- Ti3MoSi4 (space group Pm), +1% uniaxial strain along [010]: DFT (PBE) V/N 14.7 Å^3/atom
- TiPt2NiSi4 (space group Pm), +2.25% uniaxial strain along [010]: DFT (PBE) V/N 14.9 Å^3/atom
- trigonal Hg3Zn3SSe5 (space group P3m1): DFT (PBEsol) V/N 25.0 Å^3/atom
- IrPdSi2 (space group Pmm2): DFT (PBEsol) V/N 13.7 Å^3/atom
- hexagonal TaCu (space group P-6m2): DFT (PBEsol) V/N 15.0 Å^3/atom
- tetragonal CoNi4Si10 (space group I4/m), biaxial ε_∥ = +2%, (001) plane: DFT (PBEsol) V/N 13.0 Å^3/atom
- SnSi3O8 (space group C2): SevenNet-0+D3(BJ) (machine-learned potential) V/N 14.6 Å^3/atom
- Ti2S3Se (space group P3m1): GFN1-xTB (tight binding) (remark: doubtful: it relaxed to a cell whose proportions differ from the given one's by over 8%) V/N 17.5 Å^3/atom
- ThCr2Si2-type BaRh2As2, under uniaxial strain of +1% in the [100] direction: DFT (PBEsol) V/N 20.9 Å^3/atom
- rhombohedral HfVO4 (space group R-3m): MACE-MPA-0 (machine-learned potential) V/N 10.1 Å^3/atom
- Cu (space group Fm-3m), at 7.5 GPa: PBE+D3(BJ) V/N 10.9 Å^3/atom [measured: Cu (Fm-3m) at ambient pressure: volume = 11.81 Å³/atom (diffraction)]
- Fe6GeSi (space group P4/mmm), +1% biaxial strain in the (001) plane: DFT (PBE) V/N 11.9 Å^3/atom
- tetragonal K2HF (space group P4/mmm), biaxial ε_∥ = +3%, (110) plane: DFT (r2SCAN) V/N 21.2 Å^3/atom
- rhombohedral AlCo (space group R-3m): MACE-MPA-0 (machine-learned potential) V/N 12.2 Å^3/atom
- orthorhombic Si3Ge2Sn (space group Imm2): DFT (PBE) V/N 23.8 Å^3/atom
- B11 TiAg: DFT (PBE) V/N 17.5 Å^3/atom [measured: TiAg (P4/mmm): volume = 17.17 Å³/atom (diffraction)]
- orthorhombic PtNiSi2 (space group Pmn2_1), biaxial ε_∥ = -1.6%, (100) plane: SevenNet-l3i5 (machine-learned potential) V/N 13.7 Å^3/atom
- spinel NiIn2S4: PET-OMat-S (machine-learned potential) V/N 20.9 Å^3/atom
- cubic TaRu2Ag (space group Fm-3m), at a pressure of 10 GPa: DFT (PBEsol) V/N 14.5 Å^3/atom
- zeta′-Ag2Ga: DFT (LDA) V/N 15.9 Å^3/atom
- tetragonal MgTa2O6 (space group P4_2/mnm), under uniaxial strain of +1.2% in the [001] direction: PET-MAD-S 1.6 (machine-learned potential) V/N 11.4 Å^3/atom [measured: unstrained MgTa2O6 (P42/mnm): volume = 11.38 Å³/atom (diffraction)]
- trigonal AlGa3N4 (space group P3m1), under uniaxial strain of -1.5% in the [11-20] direction: DFT (PBEsol) V/N 11.1 Å^3/atom
- trigonal Sn2Si6CGe7 (space group P3m1): GFN1-xTB (tight binding) V/N 22.5 Å^3/atom
- tetragonal Zn5S4Se (space group I-4m2): PET-OMat-S (machine-learned potential) V/N 20.9 Å^3/atom